First-principles data

We ran HSE06@PBE on Ru2GeSi [P2_1, monoclinic] (remark: doubtful: the k-points may have missed a band edge, or a crossing of bands) and found that its computed band gap is 0.33 eV. In experiments on RuSi0.5Ge0.5 (alloy, P213), the band gap is 0.2 eV (electrical transport).

When a sheet of WSSe (-0.8% biaxial strain in its plane) is calculated with DFT (PBEsol), the mean distance to the nearest neighbour is 2.439 Å, the height between the outermost atoms is 3.263 Å, the shortest distance from S to its first shell of neighbours is 2.400 Å and the longest distance from S to its first shell of neighbours is 2.400 Å.

We ran HSEsol on La4N3F3 [P2/m, monoclinic] and found that its computed smallest direct gap is 2.036 eV.

When CdZn3S3Se [P3m1, trigonal] (+4.5% biaxial strain parallel to (0001)) is calculated with PET-OMat-S (machine-learned potential), the volume is 23.9 Å³/atom.

When Zn3PBi [Pmm2] is calculated with DFT (PBEsol), the volume is 21.6 Å³/atom.

We ran DFT (PBE) on Sn3SiGe4 [P3m1, trigonal] (+1% biaxial strain parallel to (0001)) and found that its volume is 28.3 Å³/atom.

We ran DFT (PBEsol) on TiCo2 [Fd-3m, cubic] (with the lattice vectors of ZrCo2) and found that its magnetic moment is 0.44 μB/atom.

When zincite (ZnO) (+5.4% [0001]/[11-20] shear strain) is calculated with SevenNet-l3i5+D3(BJ) (machine-learned potential), the energy relative to the unstrained cell is 3.811 meV/atom and the shear stress is 1.864 GPa.

We ran SevenNet-0 (machine-learned potential) on Ca2FeSbO6 [P4/mmm, tetragonal] (remark: without LO-TO splitting) and found that its highest zone-center phonon is 749 cm-1.

When zinc-blende GaSb [F-43m] is calculated with AM05, the shear modulus (Hill average) is 30.80 GPa, the Young's modulus (Hill average) is 76.32 GPa, the elastic constant C11 is 78.44 GPa, the elastic constant C12 is 33.87 GPa, the elastic constant C44 is 38.25 GPa and the Poisson's ratio (Hill average) is 0.239. In the lab, it shows a shear modulus of 35.4 GPa (zincblende, isotropic polycrystal average), a Young's modulus of 76 GPa (sphalerite), a C11 of 88.34 GPa (single crystal, 300 K), a C12 of 40.33 GPa (single crystal, 293 K, ultrasonic), a C44 of 43.3 GPa (single crystal, 298 K, adiabatic) and a Poisson's ratio of 0.31 (zincblende).

When Cd2InSbO2 [I4/mmm] (at 5 GPa) is calculated with DFT (PBEsol), the lattice constant a is 4.295 Å, the lattice constant c is 11.38 Å, the density is 7.804 g/cm³, the mean distance to the nearest neighbour is 2.338 Å, the shortest distance from Cd to its first shell of neighbours is 2.254 Å and the longest distance from Cd to its first shell of neighbours is 2.254 Å.

We ran DFT (r2SCAN) on SiGe [Fm-3m, cubic] (remark: without LO-TO splitting) and found that its highest zone-center phonon is 185 cm-1. As measured, Si0.5Ge0.5 (diamond-type random alloy, Fd-3m) has a highest zone-centre phonon of 490 cm⁻¹ (film, 300 K, Raman scattering).

When InGaAl2P4 [P-42m] is calculated with DFT (PBE), the volume is 22.1 Å³/atom.

When CoSi2 [P6/mmm, hexagonal] is calculated with PET-OMat-S (machine-learned potential), the energy relative to the Cmce structure is 727.4 meV/atom.

When Sr2SmIn [Fm-3m, cubic] is calculated with WC, the magnetic moment is 1.67 μB/atom.

We ran HSE06@PBE on ZrSn4S10 [P-3m1] (-0.8% biaxial strain in the (0001) plane) and found that its computed band gap is 1.87 eV.